Simulation summary

LaIn2Ge2 in P-3m1 by r²SCAN → ρ$_{ab}$ (phonon-limited, 300 K) 46.75 μΩ-cm, phonon-induced electrical resistivity in the c direction at 300 K 308.3 μΩ-cm, electron-phonon mass enhancement parameter λ 0.646, electronic mean free path at T = 300 K 3.888 nm
V$_{4}$ReCu$_{3}$As$_{4}$ in I4mm by r²SCAN → ΔH$_{f}$ -0.3 eV atom⁻¹
BaSr$_{2}$Hf$_{3}$O$_{9}$ in P4/mmm by HSE → unit-cell edge length a 4.138 Å, lattice parameter c 12.41 Å, density 7.752 g cm⁻³, average nearest-neighbor distance ⟨d$_{NN}$⟩ 2.232 Å
NiSi$_{2}$ in Fm$\bar{3}$m, -1% biaxial strain in the (001) plane by MACE-MPA-0 (machine-learned potential) → average volume per atom 13 Å^3/atom; vs measured: unstrained NiSi2 (Fm-3m): volume = 13.17 Å³/atom (diffraction)